According to DFT (PBEsol), ZrNbO4 in P4/mmm (+1.12% shear strain between [110] and [001]) has a density of states within about 0.2 eV of the Fermi energy of 0.717 states/eV per atom, an elastic strain energy of 0.252 meV per atom and a shear stress of 0.706 GPa.

Measurements on PbTiO3 (tetragonal, P4mm) find a highest zone-centre phonon of 794 cm⁻¹ (single crystal, A1(LO3) mode, Raman). At the SevenNet-l3i5 (machine-learned potential) level, cubic lead titanium oxide (remark: without LO-TO splitting) shows a highest-frequency Γ mode without LO–TO splitting of 470 cm⁻¹.

At the PET-OMat-S (machine-learned potential) level, MnNi3 in P4/mmm (-0.8% uniaxial strain along [001]) shows an elastic strain energy of 0.324 meV per atom and a uniaxial stress σ (positive in tension) of -1.196 GPa.

At the HSE06@PBE level, HgZn3Se2Te2 in Pmm2 shows a theoretical energy band gap of 1.09 eV.

In the lab, ZrO2 (phase not stated) shows a static permittivity of 25. At the DFT (PBEsol) level, rutile-type zirconium oxide shows a static dielectric constant of 35.5.

According to r2SCAN meta-GGA, Ba$_{2}$SrTi$_{3}$O$_{9}$ in Pmm2 has an enthalpy of formation of -3.47 eV/atom.

At the DFT (PBE) level, a freestanding sheet of TiSnS$_{4}$ shows an E$_{vac}$ − E$_{VBM}$ of 6.39 eV.

At the PBE+U level, KCoFeF6 in P321 shows a maximum spin magnetic moment on a single atom of 4.410 Bohr magnetons.

At the MACE-MPA-0 (machine-learned potential) level, InGa3Sb3As in Amm2 shows a minimum optical phonon frequency ω$_{min}$ at the Γ point (imaginary modes negative) of 37.91 cm⁻¹.

According to DFT (PBEsol), CaMg$_{14}$W in P$\bar{6}$m2 has a mass per unit volume of 2.635 g/cc, a mean nearest-neighbor separation of 3.007 Å, a length of lattice vector a of 6.353 Å, a c-axis length of 10.17 Å and a W-site bond length averaged over the 12 nearest neighbours of 3.059 Å.

According to rev-vdW-DF2, SnSiSSe3 in P3m1 has a theoretical energy band gap of 0.31 eV.

At the DFT (PBE) level, Ta$_{6}$AlSi in Pm$\bar{3}$ shows an enthalpy of formation of -0.18 eV/atom.

At the r2SCAN+D3(BJ) level, AgH$_{4}$GaO$_{4}$ in P2/m (under 3 GPa) shows a theoretical minimum vertical band gap of 1.619 eV.

According to DFT (PBE), MgZnO$_{2}$ in R3m has a static dielectric constant of 7.8.

At the mBJ level, MnSO4 in Cmcm (spins ferromagnetic) shows a net magnetic moment μ of 0.83 μ_B/atom.

Experiment gives Cs2NaScI6 (Fm-3m) an optical gap of 3.1 eV (powder, diffuse reflectance). According to HSE06 hybrid DFT, Cs$_{2}$NaScI$_{6}$ in Fm$\bar{3}$m has a theoretical minimum vertical band gap of 3.448 eV.

According to DFT (PBEsol), Sr$_{2}$PtTeO$_{6}$ in I4/m has an enthalpy of formation of -1.73 eV/atom.

At the DFT (PBE) level, Hg$_{2}$NCl in R3m (under 2 GPa) shows a volume per atom of 22.9 Å^3/atom.

According to WC, CoCuAl$_{2}$ in P4/mmm has a volume per atom of 12.2 Å^3/atom.

At the optB88-vdW level, Hf$_{2}$Ti$_{2}$C$_{3}$N in R3m (under 6 GPa) shows a volume per atom of 10.9 Å^3/atom.

At the PBE+D3 level, Al$_{5}$GaN$_{6}$ in P31m (remark: doubtful: it includes the strain energy of another functional's geometry) shows an enthalpy of formation of -1.26 eV/atom.

According to DFT (PBE), RuIrSi$_{4}$ in R$\bar{3}$m (remark: doubtful: it includes the strain energy of another functional's geometry) has an enthalpy of formation of -0.37 eV/atom.

At the PBE+D3(BJ) level, Ga$_{4}$P$_{2}$AsSb in P$\bar{4}$2m shows a polycrystalline transverse sound velocity of 2.953 km/s and a θ$_{D}$ from the mean sound velocity of 341.0 K.

According to DFT-LDA, SnGeO2 in P4/nmm (+1.5% biaxial strain in the (001) plane, other dimensions held) has a theoretical energy band gap of 1.06 eV.

According to DFT (PBEsol), Hf$_{4}$Ni$_{7}$Ge$_{6}$ in Im$\bar{3}$m (uniaxially strained by -0.8% along [001]) has a volume per atom of 14.0 Å^3/atom.

At the EAM (force field) level, Ni$_{2}$Cu$_{3}$Al in Pm ((001) in-plane biaxial strain of +1.2%) shows an elastic strain energy of 2.008 meV per atom and a mean in-plane stress σ$_{∥}$ (positive = tensile) of 2.097 GPa.

Experiment gives unstrained TaGe2 (P6222) a volume of 15.79 Å³/atom (diffraction). At the DFT (PBEsol) level, TaGe$_{2}$ (tantalum digermanide) in I4/mmm (uniaxially strained by +1% along [100]) shows a volume per atom of 16.0 Å^3/atom.

At the PET-MAD-S 1.6 (machine-learned potential) level, Hf$_{2}$Ta$_{3}$C$_{5}$ in R$\bar{3}$m (under 4.5 GPa) shows a volume per atom of 11.4 Å^3/atom.

At the PET-OMat-S (machine-learned potential) level, AuCuV$_{2}$Se$_{4}$ in P$\bar{6}$m2 shows a C$_{44}$ of 11.87 GPa.

At the DFT (PBEsol) level, Na$_{3}$MnCPO$_{7}$ in P2$_{1}$/m (uniaxially strained by -0.8% along [010]) shows a maximum spin magnetic moment on a single atom of 4.373 Bohr magnetons, an elastic strain energy of 0.266 meV per atom and a uniaxial stress σ (positive in tension) of -0.693 GPa.

At the r2SCAN meta-GGA level, InScO$_{3}$ in P3m1 (same cell size and shape as LuScO$_{3}$) shows a hole effective mass m$_{h}$* harmonically averaged over directions of 1.231 m₀.

At the PBE+D3(BJ) level, ZrSSe in P3m1 shows an enthalpy of formation of -1.51 eV/atom.